Calculated properties

Crystal; Space group; Case; Method; Remark; Result; lab value
ZnLa₂O₂; I4/mmm, tetragonal; -; r²SCAN; -; "lattice parameter a 4.148 Å; length of lattice vector c 12.78 Å; ρ_calc 5.668 g/cc; mean nearest-neighbour (NN) spacing 2.621 Å"; -
Al6P3AsSb2; P3m1; -; r²SCAN; -; "lattice parameter a 4.045 Å; length of lattice vector c 20.06 Å; ρ_calc 3.349 g/cc; mean nearest-neighbour (NN) spacing 2.449 Å; minimum first-shell distance around Sb 2.571 Å; maximum first-shell bond length around antimony 2.664 Å"; -
AlInNi₂Pt₂Ti₂; P4̄m2, tetragonal; at 3 GPa; r²SCAN; -; "lattice parameter a 4.217 Å; length of lattice vector c 6.489 Å; ρ_calc 10.72 g/cc; mean nearest-neighbour (NN) spacing 2.611 Å; minimum first-shell distance around Pt 2.581 Å; maximum first-shell bond length around platinum 2.982 Å"; -
SnSi₆C; P3m1, trigonal; -; PBEsol; -; "lattice parameter a 3.726 Å; length of lattice vector c 12.63 Å; ρ_calc 3.271 g/cc; mean nearest-neighbour (NN) spacing 2.270 Å; minimum first-shell distance around C 2.197 Å; maximum first-shell bond length around carbon 2.204 Å"; -
Mn₃CrHf₂; R3̄m, rhombohedral; -; r²SCAN; doubtful; "lattice parameter a 5.189 Å; length of lattice vector c 11.98 Å; ρ_calc 10.23 g/cc; mean nearest-neighbour (NN) spacing 2.636 Å; minimum first-shell distance around Hf 2.915 Å; maximum first-shell bond length around hafnium 3.161 Å"; -
GaCuBr₄; C2, monoclinic; -; r²SCAN; -; "lattice parameter a 8.205 Å; unit-cell edge length b 10.63 Å; length of lattice vector c 5.802 Å; ρ_calc 4.202 g/cc; mean nearest-neighbour (NN) spacing 2.371 Å; mean bond length at the Cu site for 4-fold coordination 2.444 Å"; -
β-tellurium trioxide; -; -3% biaxial strain in the (0001) plane; r²SCAN; doubtful: two programs disagree under PBEsol; "lattice parameter a 4.788 Å; length of lattice vector c 13.31 Å; mean nearest-neighbour (NN) spacing 1.909 Å; minimum first-shell distance around Te 1.909 Å; maximum first-shell bond length around tellurium 1.909 Å; perpendicular strain ε⊥ along the (0001) normal 1.906 %"; unstrained TeO3 (R-3c): a = 4.896, c = 13.022 Å (diffraction)
Al₃Ni₂Co; P4/mmm, tetragonal; -; r²SCAN; -; "lattice parameter a 2.821 Å; length of lattice vector c 8.723 Å; ρ_calc 6.154 g/cc; mean nearest-neighbour (NN) spacing 2.464 Å"; -
BaB2HfO6; R-3; -; r²SCAN; -; "lattice parameter a 5.164 Å; length of lattice vector c 16.91 Å; ρ_calc 5.529 g/cc; mean nearest-neighbour (NN) spacing 1.584 Å"; -
HgSb₂F₈; C2/m, monoclinic; -; r²SCAN; doubtful: two programs disagree under PBEsol; lattice parameter a 10.01 Å; -
KClF; I4/mmm, tetragonal; -; r²SCAN; -; "lattice parameter a 3.764 Å; length of lattice vector c 18.48 Å; ρ_calc 2.372 g/cc; mean nearest-neighbour (NN) spacing 2.369 Å; mean bond length at the K site for 5-fold coordination 2.664 Å"; -
Ta4Nb7Mo; I4/mmm; -; PBEsol; -; "lattice parameter a 4.605 Å; length of lattice vector c 19.61 Å; ρ_calc 11.74 g/cc; mean nearest-neighbour (NN) spacing 2.808 Å"; -
Ga₂Pt₂ScSr; P3̄m1, trigonal; -; r²SCAN; -; "lattice parameter a 4.394 Å; length of lattice vector c 7.413 Å; ρ_calc 8.871 g/cc; mean nearest-neighbour (NN) spacing 2.741 Å"; -
WTa₅; P3̄m1, trigonal; -; r²SCAN; -; "lattice parameter a 4.635 Å; length of lattice vector c 5.679 Å; ρ_calc 17.11 g/cc; mean nearest-neighbour (NN) spacing 2.824 Å; minimum first-shell distance around Ta 2.823 Å; maximum first-shell bond length around tantalum 3.305 Å"; -
AlB2N2P; I-4m2; +3% uniaxial strain along [001]; r²SCAN; -; "lattice parameter a 2.959 Å; length of lattice vector c 13.01 Å; ρ_calc 3.136 g/cc; mean nearest-neighbour (NN) spacing 1.780 Å; minimum first-shell distance around B 1.723 Å; maximum first-shell bond length around boron 1.916 Å"; -
Cu₂Ba₃O₅; Immm, orthorhombic; -; r²SCAN; -; "lattice parameter a 3.809 Å; unit-cell edge length b 4.066 Å; length of lattice vector c 20.96 Å; ρ_calc 6.334 g/cc; mean nearest-neighbour (NN) spacing 2.183 Å"; -
GaBAsSb; Pmm2, orthorhombic; at 6 GPa; r²SCAN; -; "lattice parameter a 3.715 Å; unit-cell edge length b 3.771 Å; length of lattice vector c 5.494 Å; ρ_calc 5.982 g/cc; mean nearest-neighbour (NN) spacing 2.240 Å; minimum first-shell distance around Sb 2.265 Å"; -
In₂ZnZr; P4/mmm, tetragonal; at 1.5 GPa; r²SCAN; -; "lattice parameter a 4.297 Å; length of lattice vector c 4.265 Å; ρ_calc 8.142 g/cc; mean nearest-neighbour (NN) spacing 3.027 Å; In-site bond length averaged over the 12 nearest neighbours 3.031 Å"; -
ZnK₄Sb₂; R3̄m, rhombohedral; -1% biaxial strain in the (10-10) plane; r²SCAN; -; "lattice parameter a 6.013 Å; length of lattice vector c 28.53 Å; ρ_calc 2.616 g/cc; mean nearest-neighbour (NN) spacing 3.089 Å; minimum first-shell distance around Zn 2.464 Å; maximum first-shell bond length around zinc 2.464 Å"; -
CuIrBa₂; R3m, rhombohedral; -; r²SCAN; -; "lattice parameter a 4.389 Å; length of lattice vector c 25.45 Å; ρ_calc 6.224 g/cc; mean nearest-neighbour (NN) spacing 2.887 Å; minimum first-shell distance around Ba 3.240 Å; maximum first-shell bond length around barium 3.242 Å"; -
ordered Zr₀.₂₅Ti₀.₇₅Te₂; R3̄m, rhombohedral; -0.5% uniaxial strain along [1-100]; r²SCAN+D3(BJ); -; "lattice parameter a 7.603 Å; length of lattice vector c 20.73 Å; ρ_calc 6.010 g/cc; mean nearest-neighbour (NN) spacing 2.784 Å; minimum first-shell distance around Te 2.771 Å; maximum first-shell bond length around tellurium 2.864 Å"; -
zinc-blende cadmium telluride; F4̄3m, cubic; +1% biaxial strain in the (111) plane; r²SCAN; -; "lattice parameter a 6.585 Å; ρ_calc 5.585 g/cc; mean nearest-neighbour (NN) spacing 2.844 Å; minimum first-shell distance around Te 2.844 Å; maximum first-shell bond length around tellurium 2.854 Å; perpendicular strain ε⊥ along the (111) normal -0.814 %"; "unstrained CdTe (sphalerite, F-43m): density 5.8569 g/cm³ (298 K, X-ray density); unstrained CdTe (zincblende, F-43m): a = 6.48 Å (300 K)"
B₄CO₄; I4̄, tetragonal; at 5 GPa; r²SCAN; -; "lattice parameter a 5.675 Å; length of lattice vector c 3.670 Å; ρ_calc 3.351 g/cc; mean nearest-neighbour (NN) spacing 1.498 Å; minimum first-shell distance around B 1.491 Å; maximum first-shell bond length around boron 1.554 Å"; -
Hf₃S₄Te₂; C2/m, monoclinic; -1% biaxial strain in the (100) plane; rVV10; -; "lattice parameter a 15.36 Å; unit-cell edge length b 3.702 Å; length of lattice vector c 8.817 Å; ρ_calc 6.379 g/cc; mean nearest-neighbour (NN) spacing 2.615 Å; minimum first-shell distance around Hf 2.514 Å"; -